- PtBr3 (C2/c): r2SCAN mean atomic volume 28.1 Å³/atom; vs observed: PtBr3 (R-3): volume 27.06 Å³/atom (diffraction)
- NaICl2 (P6_3/mmc): PET-MAD-S 1.6 (machine-learned potential) mean atomic volume 31.9 Å³/atom
- ordered ZrSe1.5Te0.5 (C2/m): r²SCAN+D3(BJ) mean atomic volume 27.1 Å³/atom
- ordered Mg0.25Hg0.25Zn0.5S (Cm): r²SCAN+D4 mean atomic volume 21.6 Å³/atom
- LaNiCu2 (P-1): r2SCAN mean atomic volume 17.0 Å³/atom
- Au8CuGe2 (C2/m): r2SCAN mean atomic volume 17.5 Å³/atom
- Sc4SbTe2S2 (C2/m): HSE06 mean atomic volume 24.2 Å³/atom
- La2Pt2Sn (P2/m): PBEsol mean atomic volume 24.4 Å³/atom
- BaTiAs2O8 (P-3): r2SCAN mean atomic volume 14.4 Å³/atom
- Mg8LaSb6 (R-3): PBEsol mean atomic volume 26.9 Å³/atom
- La3Fe2N3P2 (I4/mmm): r2SCAN mean atomic volume 15.3 Å³/atom
- Ta2Ag (P-1): EAM (force field) (remark: doubtful: it relaxed to a cell whose proportions differ from the given one's by over 8%) mean atomic volume 18.3 Å³/atom
- La2Fe2CoPtB4 (C222): r2SCAN mean atomic volume 14.1 Å³/atom
- InB4Sb5 (Imm2): PBEsol mean atomic volume 20.3 Å³/atom
- ZrAlNb2C3 (Cm): PET-OMAD-S (machine-learned potential) mean atomic volume 12.7 Å³/atom
- CaMg2Hg3O6 (C2/m): HSE06 mean atomic volume 14.7 Å³/atom
- Zr8C5N (Immm): PBEsol mean atomic volume 14.4 Å³/atom
- SrCa2Pd2 (P4/mbm): MACE-MPA-0 (machine-learned potential) mean atomic volume 27.4 Å³/atom
- CaV2O6 (C2/c): PBEsol mean atomic volume 16.0 Å³/atom
- TiCuNiAl (F-43m): MACE-MPA-0 (machine-learned potential) mean atomic volume 13.2 Å³/atom
- Y2Pd2In (P4/mbm): r²SCAN+SOC mean atomic volume 22.0 Å³/atom
- TiFeH (Pmma): r²SCAN+rVV10 (remark: doubtful: the cells may be in different spin or electronic states, so their differences needn't come from the stated change) mean atomic volume 9.2 Å³/atom
- CaLa4Zn5 (P4/mmm): PBEsol mean atomic volume 24.9 Å³/atom
- La3Pd (Pnma): PBEsol mean atomic volume 30.2 Å³/atom
- Co2Ni3 (R-3m): r2SCAN mean atomic volume 10.6 Å³/atom
- SrPdSb (P6_3/mmc): PET-OMat-S (machine-learned potential) mean atomic volume 27.9 Å³/atom
- ScAlSe2Te (Imm2): LDA mean atomic volume 24.5 Å³/atom
- ordered HfSTe0.5Se0.5 (Imm2): PBEsol mean atomic volume 24.9 Å³/atom
- MgCoAs (Pnma): r2SCAN mean atomic volume 14.4 Å³/atom
- AgZnTe2 (I-42d): PBEsol mean atomic volume 28.8 Å³/atom
- HfTi2Cu3Ga3 (Amm2): HSE06 mean atomic volume 15.1 Å³/atom
- CsSnFBr2 (P2_1/m): PET-MAD-S 1.6 (machine-learned potential) mean atomic volume 31.7 Å³/atom